crystal, symmetry, system, functional, remark, result, experimental value
Fe5NiO8, R-3m, under biaxial strain of -0.75% in the (10-10) plane, PBE, not the ground state; doubtful, "density of states within about 0.4 eV of the Fermi level 0.695 states/eV per atom; spin polarisation near the Fermi level -92.81 %; largest spin moment on one atom 3.482 μB; energy relative to the unstrained cell 0.833 meV/atom; mean in-plane stress, positive in tension -1.737 GPa", -
Al3B3N4Sb2, P3m1, -, PBE+D3(BJ), -, mean distance to the nearest neighbour 1.928 Å; lattice constant a 2.921 Å; mean distance from the Sb site to its 3 nearest neighbours 2.687 Å, -
BiSbS3, C2/m, -, PBE, doubtful: it includes the strain energy of another functional's geometry, formation energy -0.26 eV per atom, -
ordered Ba0.5Sr0.5Hf0.5Zr0.5O3, P4/nmm, strained +4.5% in shear between [001] and [110], PBE0@PBE, -, calculated smallest direct gap 5.780 eV, -
LuIn2AlO6, R3, -, LDA, -, electron effective mass 0.29 electron masses, -
ordered Ta0.5Nb0.5Co3, P-6m2, -, PBE, -, lattice constant a 5.163 Å; lattice constant c 4.145 Å; density 10.89 g/cm³; mean distance to the nearest neighbour 2.481 Å; shortest distance from Ta to its first shell of neighbours 2.583 Å; longest distance from Ta to its first shell of neighbours 2.600 Å, -
ordered Si0.5Ge0.5, P6_3mc, "(11-20)-plane biaxial strain: -4.5%, cell clamped out of plane", Tersoff (force field), -, "energy relative to the unstrained cell 62.65 meV/atom; mean in-plane stress, positive in tension -11.52 GPa", -
ordered In0.5Al0.5As0.5Sb0.5, Pm, -, r²SCAN, -, mean distance from the Al site to its 4 nearest neighbours 2.606 Å, -
LuOs3B2, P6/mmm, +0.8% biaxial strain in the (10-10) plane, PET-MAD-S 1.6 (machine-learned potential), -, volume 13.2 Å³ per atom, unstrained LuOs3B2 (P6/mmm): volume 13.16 Å³/atom (diffraction)
PbCaSn2O6, P4/mmm, -, rev-vdW-DF2, -, calculated band gap 1.19 eV, -
ordered W0.5Mo0.5N, P-3m1, under biaxial strain of +0.8% in the (10-10) plane, PBE, -, lattice constant c 5.798 Å; density 12.44 g/cm³; mean distance to the nearest neighbour 2.193 Å; shortest distance from Mo to its first shell of neighbours 2.200 Å; longest distance from Mo to its first shell of neighbours 2.205 Å; strain normal to the (10-10) plane -0.546 %, -
W3ReSe2Te6, Pm, -, LDA, -, calculated band gap 0.00 eV, -
PbSrTi2O6, P4mm, fixed BaSrTi2O6 cell, PBEsol, -, hole mass (harmonic mean over directions) 1.508 m_e, -
Tl2SbBi, P-4m2, -, LDA, -, density 8.270 g/cm³; mean distance to the nearest neighbour 2.876 Å; lattice constant a 4.719 Å; lattice constant c 6.669 Å; mean distance from the Tl site to its 4 nearest neighbours 2.889 Å, -
PtSSe, -, "free-standing 2D crystal, in-plane ε_xx = ε_yy = -1%", PBEsol, -, "energy relative to the unstrained cell 2.680 meV/atom; mean in-plane stress, positive in tension -1.024 N/m", -
wurtzite AlAs, -, under biaxial strain of +1.5% in the (0001) plane, r²SCAN, -, volume 23.4 Å³ per atom, unstrained AlAs (F-43m): volume 22.67 Å³/atom (diffraction)
TiSiO4, Imm2, at 7.5 GPa, LDA, -, electron effective mass 2.80 electron masses, -
zinc-blende WC, -, -, LDA, -, density of states within about 0.2 eV of the Fermi level 0.490 states/eV per atom; mean Fermi velocity 4.520 10⁵ m/s, -
zinc-blende GaN, F-43m, -, HSE06, -, calculated band gap 2.83 eV, "band gap 3.28 eV (zincblende, 0 K)"
W5GeSi2, Ima2, +1.2% biaxial strain in the (100) plane, PBEsol, -, "energy relative to the unstrained cell 6.626 meV/atom; mean in-plane stress, positive in tension 6.270 GPa", -
Pb3HfTi2O9, Cmmm, -, r²SCAN, doubtful, hole mass (harmonic mean over directions) 0.495 m_e, -
GeSi2O6, C2, fixed SnSi2O6 cell, PBEsol, -, mean distance to the nearest neighbour 1.652 Å, -
Mg6AuAg, P4/mmm, "ordered, space group P4/mmm, 33% unlike pairs", PBEsol, -, calculated band gap 0.00 eV, -
HfTaSe4, P2/m, -, PBE+D3(BJ), -, density 8.350 g/cm³; mean distance to the nearest neighbour 2.613 Å; lattice constant a 6.090 Å; lattice constant b 3.562 Å; lattice constant c 6.192 Å; β of the conventional cell 90.10 °, -
CuSn, P6/mmm, -, PBEsol, -, volume 18.8 Å³ per atom, CuSn (P63/mmc): volume 19.33 Å³/atom (diffraction)
Al5InP6, P31m, -, r²SCAN, without LO-TO splitting, highest zone-center phonon 449 cm⁻¹, -
Cd2Zn3S4Se, R3m, -, PBE, -, electron effective mass 0.12 electron masses, -
NiAs2O4, P4_2/mbc, -, PBEsol, -, formation energy -1.10 eV per atom, -
hexagonal CuSe, -, under biaxial strain of +2.4% in the (0001) plane, LDA, -, lattice constant a 4.011 Å; lattice constant c 16.84 Å; density 6.051 g/cm³; mean distance to the nearest neighbour 2.367 Å; shortest distance from Se to its first shell of neighbours 2.316 Å; longest distance from Se to its first shell of neighbours 2.411 Å, "unstrained CuSe (hexagonal, P63/mmc): a = 3.94, c = 17.26 Å; unstrained CuSe (klockmannite (α), P63/mmc): density 5.99 g/cm³"
ordered HfS0.5SeTe0.5, Cm, -, vdW-DF-C09, -, formation energy -1.37 eV per atom, -
ScGe2TaO6, Fm-3m, at 3 GPa, PBE, -, calculated band gap 1.63 eV, -
cubic perovskite SrSnO3, -, fixed BaSnO3 cell, PBEsol, -, electron effective mass 0.16 electron masses, -